First-principles data

Calculations on trigonal ZrSnS$_{2}$Se$_{2}$ in P-3m1, #164 with PBEsol+SOC yield a calculated energy band gap of 0.00 eV.
Calculations on orthorhombic Y$_{2}$GeO$_{5}$ in Cmc2$_{1}$, #36 (at the lattice parameters of Bi$_{2}$GeO$_{5}$) with SG4 yield a calculated energy band gap of 2.71 eV.
With DFT-PBEsol, we obtain for orthorhombic LaS$_{2}$ in Immm, #71 a calculated energy band gap of 1.42 eV.
Calculations on cubic Cu$_{3}$AsSe$_{4}$ in P-43m, #215 with DFT (LDA) yield a calculated energy band gap of 0.00 eV. Experimentally, Cu3AsSe4 (I-42m) has a band gap of 0.88 eV (298 K).
Calculations on cubic Co$_{3}$Ge in Pm-3m, #221 with HSE12s yield a calculated energy band gap of 0.00 eV.
With DFT (LDA), we obtain for monoclinic Na$_{4}$Cd$_{2}$S$_{2}$TeSe in Cm, #8 a calculated energy band gap of 0.93 eV.
With DFT-HSE06, we obtain for tetragonal CdHgSe$_{2}$ in I-42d, #122 a calculated energy band gap of 0.66 eV.
Calculations on Ni3S2 in R32 with TM yield a calculated energy band gap of 0.00 eV. Experimentally, Ni3S2 (R32) has a band gap of 0 eV (a metal, no gap).
With optPBE-vdW, we obtain for rhombohedral Ga$_{4}$BP$_{4}$Sb in R3m, #160 (under 3 GPa) a calculated energy band gap of 0.00 eV.
With rVV10, we obtain for monoclinic SnBr$_{2}$ in C2/m, #12 a calculated energy band gap of 1.69 eV. When SnBr2 (Pnma) is measured, the band gap is 3.5 eV (single crystal, 300 K, optical absorption).
Calculations on rhombohedral CsBiIn$_{2}$Br$_{6}$ in R3, #146 with evGW0@r2SCAN yield a calculated energy band gap of 4.20 eV.
Calculations on B2 RhAl in Pm-3m (-1% uniaxial strain along [110]) with r2SCAN+D3(BJ) yield a calculated energy band gap of 0.00 eV.
Calculations on orthorhombic Sc$_{2}$Cu$_{2}$Zn in Immm, #71 with HISS yield a calculated energy band gap of 0.00 eV.
Calculations on tetragonal TlIn$_{3}$F$_{4}$ in I4mm, #107 with r2SCAN+rVV10 yield a calculated energy band gap of 1.42 eV.
Calculations on RbK2LaCl6 in R3 (+1.5% uniaxial strain along [0001]) with r2SCANh yield a calculated energy band gap of 6.69 eV.
Calculations on monoclinic Tl$_{3}$In$_{2}$I$_{5}$ in C2/m, #12 with DFT-HSE06 yield a calculated energy band gap of 2.32 eV.
Calculations on triclinic GaTeH in P-1, #2 with DFT-HSE06 yield a calculated energy band gap of 1.63 eV.
With HSE12, we obtain for tetragonal Ta$_{2}$NbIn in P4/mmm, #123 a calculated energy band gap of 0.00 eV.
With GW (G0W0@r2SCAN), we obtain for tetragonal K$_{4}$IClBr$_{2}$ in I-4, #82 (+2.25% (001) biaxial strain, out-of-plane dimension fixed) a calculated energy band gap of 6.78 eV.
Calculations on cubic FeRuRhGe in F-43m, #216 with PBEsol+DMFT yield a calculated energy band gap of 0.00 eV.
With B1WC, we obtain for rhombohedral Sn$_{2}$TeS$_{3}$ in R-3m, #166 a calculated energy band gap of 0.79 eV.
Calculations on rhombohedral CdZn$_{3}$Se$_{2}$Te$_{2}$ in R3m, #160 (uniaxial strain ∥ [11-20]: +2.25%, transverse dimensions constant) with DFT-HSE06 yield a calculated energy band gap of 0.84 eV.
Calculations on tetragonal MgCu$_{2}$SnSe$_{4}$ in I-4, #82 (shear strain of +4.5% between the [110] and [001] directions) with DFT-HSE06 yield a calculated energy band gap of 0.89 eV.
With DFT-PBEsol, we obtain for CsMgSbBr6 in P312 (at 3 GPa) a calculated energy band gap of 2.43 eV.